* Pt₂S₄TaTe₂ (C2/m, No. 12): r2SCAN volume 23.8 Å³ per atom
* W3Pt2Ni (P4/mmm): PET-OMat-S (machine-learned potential) volume 14.9 Å³ per atom
* Ag₇Bi₃ (C2/m, No. 12): r2SCAN volume 21.3 Å³ per atom
* Al3B4P5As2 (Imm2), +1.5% biaxial strain in the (010) plane: PBEsol volume 16.0 Å³ per atom
* chalcopyrite GeMgP₂, +3% biaxial strain in the (001) plane: SCAN volume 22.3 Å³ per atom
* C₆H₄ClNO₂ (P-1, No. 2): HSE06+D3 volume 11.2 Å³ per atom [lab value: volume 11.01 Å³/atom (90 K, diffraction)]
* hexagonal GaS, +1.5% uniaxial strain along [11-20]: HSE06+D3 volume 22.2 Å³ per atom [lab value: unstrained GaS (P63/mmc): volume 21.57 Å³/atom (diffraction)]
* Ga₂NSb (P3m1, No. 156), at 15 GPa: r2SCAN volume 16.0 Å³ per atom
* GeNiZr (Pnma, No. 62): PBEsol volume 15.2 Å³ per atom
* C₁₂H₁₄N₄O₂ (P2₁/c, No. 14), at 3 GPa: r2SCAN+D3(BJ) volume 7.6 Å³ per atom [lab value: C12H14N4O2 (P21/c) at ambient pressure: volume 9.33 Å³/atom (288 K, diffraction)]
* Cd2SeS (Pmc21): HSE06 volume 27.2 Å³ per atom
* F₇PbSb (P-1, No. 2), at 1 GPa: rVV10 volume 13.8 Å³ per atom
* Ba2UCdO6 (Fm-3m): SCAN+rVV10 volume 16.0 Å³ per atom
* GaHg₃Sr (I4mm, No. 107): MACE-MPA-0 (machine-learned potential) volume 27.0 Å³ per atom
* CdSe (Fm-3m), -1.5% uniaxial strain along [001]: AM05 volume 22.4 Å³ per atom [lab value: unstrained CdSe (P63mc): volume 28.05 Å³/atom (diffraction)]
* AuSbSe (C2/m, No. 12), at 4 GPa: BEEF-vdW volume 25.0 Å³ per atom